Calculated properties

Xe (Fm-3m) (at 2 GPa) was studied in rev-vdW-DF2, where its volume equals 46.1 A^3/atom.
trigonal Ti$_{3}$Mo$_{3}$CN$_{2}$ (P31m) was studied in r2SCAN, where its volume equals 12.3 A^3/atom.
rhombohedral Li$_{3}$TeS$_{3}$F (R3m) was studied in SevenNet-l3i5 (machine-learned potential), where its volume equals 21.8 A^3/atom.
Within HSE06, monoclinic Cd$_{3}$SnSi$_{2}$O$_{8}$ (C2/m) is found to have a volume of 14.1 A^3/atom.
tetragonal OCl$_{2}$ (I4$_{1}$/amd) was studied in vdW-DF2, where its volume equals 21.9 A^3/atom.
Within PET-OMat-S (machine-learned potential), rhombohedral ordered Mo$_{0.5}$W$_{0.5}$B$_{2}$ (R$\bar{3}$m) (R$\bar{3}$m-type order, 14% pairs of dissimilar atoms) is found to have a volume of 9.2 A^3/atom.
Within r2SCAN+rVV10, Zr2Nb2C3 (C2/m) is found to have a volume of 13.7 A^3/atom.
orthorhombic Fe$_{3}$Pd (Immm) was studied in MACE-MPA-0 (machine-learned potential), where its volume equals 13.0 A^3/atom. When Fe3Pd (Pm-3m) is measured, the volume is 13.91 Å³/atom (diffraction).
Within PET-MAD-S 1.6 (machine-learned potential), vacancy-ordered double perovskite cesium hexachloroplatinate (Fm$\bar{3}$m) is found to have a volume of 30.7 A^3/atom. When Cs2PtCl6 (Fm-3m) is measured, the volume is 29.41 Å³/atom (diffraction).
Within SevenNet-0 (machine-learned potential), rhombohedral Fe$_{7}$Cr$_{6}$ (R$\bar{3}$m) is found to have a volume of 11.3 A^3/atom.
tetragonal ordered Pt$_{3}$In$_{0.5}$Al$_{0.5}$ (P4/mmm) was studied in PET-OMat-S (machine-learned potential), where its volume equals 15.8 A^3/atom.
Within SCAN+rVV10, hexagonal Mo$_{4}$SiC$_{2}$P (P$\bar{6}$m2) is found to have a volume of 12.6 A^3/atom.